Computed values

At the PET-OMat-S (machine-learned potential) level, trigonal Ti3WC2As2 (P3m1) shows an average volume per atom of 13 Å^3/atom.
According to MACE-MPA-0+D3(BJ) (machine-learned potential), trigonal ZnAl2GeO6 (P-3m1) has an average volume per atom of 10 Å^3/atom.
According to PBEsol, monoclinic Na2AcYS4 (P2/m) has an average volume per atom of 24 Å^3/atom.
According to r2SCAN+SOC, orthorhombic WMoIrAl (Pmmm) has an average volume per atom of 15 Å^3/atom.
According to r²SCAN, monoclinic RbLiCdO2 (C2/m) has an average volume per atom of 16 Å^3/atom.
At the vdW-DF2 level, cubic YScPtPd (F-43m) shows an average volume per atom of 21 Å^3/atom.
According to MACE-MPA-0 (machine-learned potential), orthorhombic tridymite (SiO2) (C2221) (uniaxial strain ε = -1% along [001]) has an average volume per atom of 16 Å^3/atom. As measured, unstrained SiO2 (C2221) has a volume of 15.08 Å³/atom (diffraction).
At the mBEEF level, tetragonal CaLaRu2Sn2 (P4mm) (+3% biaxial strain parallel to (001)) shows an average volume per atom of 25 Å^3/atom.
According to PBEsol, hexagonal Co3Si (P63/mmc) (uniaxial strain ε = +1.2% along [0001]) has an average volume per atom of 10 Å^3/atom.
At the r²SCAN level, tetragonal Au4ZrS4 (I-42m) shows an average volume per atom of 23 Å^3/atom.
According to SevenNet-l3i5 (machine-learned potential), cubic MgHfPtZn (F-43m) has an average volume per atom of 17 Å^3/atom.
At the SCAN+rVV10 level, triclinic CuSeO3 (P-1) (8 GPa) (remark: not the ground state) shows an average volume per atom of 11 Å^3/atom. Experiment gives CuSeO3 (P21/c) at ambient pressure a volume of 13.36 Å³/atom (diffraction).
According to r²SCAN, trigonal ScInAlN3 (P-3m1) has an average volume per atom of 11 Å^3/atom.
At the PBEsol level, tetragonal YHf2NbO8 (I-4) shows an average volume per atom of 11 Å^3/atom.
According to WC, GaBP2 (P-4m2) has an average volume per atom of 16 Å^3/atom.
According to optB86b-vdW, triclinic B5P2AsBiSb (P1) has an average volume per atom of 15 Å^3/atom.
At the PET-MAD-S 1.6+D3(BJ) (machine-learned potential) level, triclinic MgBiSbF12 (P1) shows an average volume per atom of 13 Å^3/atom.
According to r²SCAN, monoclinic Ba3CoO6 (C2/m) has an average volume per atom of 16 Å^3/atom.
According to PET-OMat-S (machine-learned potential), tetragonal HfZrW2V4Ge4 (I4mm) has an average volume per atom of 16 Å^3/atom.
According to HSE06, Cd3ZnSe3Te (Cm) (at 1.5 GPa) has an average volume per atom of 28 Å^3/atom.
According to SOGGA11, B20 RuSi (uniaxial strain ε = -0.5% along [110]) has an average volume per atom of 13 Å^3/atom.
According to r²SCAN, KNaAg2Te2 (P-3m1) has an average volume per atom of 29 Å^3/atom.
At the optB88-vdW level, RbAsSe3 (Immm) shows an average volume per atom of 32 Å^3/atom.
At the SOGGA level, trigonal AgAlS2 (P3m1) (-1.6% biaxial strain parallel to (11-20)) shows an average volume per atom of 17 Å^3/atom. Experimentally, unstrained AgAlS2 (P3m1) has a volume of 18.14 Å³/atom (diffraction).
According to r2SCAN+rVV10, trigonal Ti2SSeTe2 (P3m1) (-2.4% biaxial strain parallel to (0001)) has an average volume per atom of 23 Å^3/atom.
At the HSE06 level, SrAgGaGe2 (I-4m2) shows an average volume per atom of 22 Å^3/atom.
At the MS0 level, cubic Ba2ZrPbO6 (Fm-3m) (uniaxial strain ε = +0.5% along [111]) shows an average volume per atom of 15 Å^3/atom.
According to optPBE-vdW, hexagonal Mo4SnGeC2 (P-6m2) has an average volume per atom of 14 Å^3/atom.
At the MS2 level, L21 TaFe2Al (+1.6% biaxial strain parallel to (110)) shows an average volume per atom of 13 Å^3/atom.
According to r2SCANh, TlInBi2S4 (R-3m) (1 + 1 superlattice) has an average volume per atom of 27 Å^3/atom.
At the GFN1-xTB (tight binding) level, trigonal SnGeSi4 (P3m1) shows an average volume per atom of 24 Å^3/atom.
According to HSE06, hexagonal SrIr3Ga2 (P6/mmm) has an average volume per atom of 18 Å^3/atom.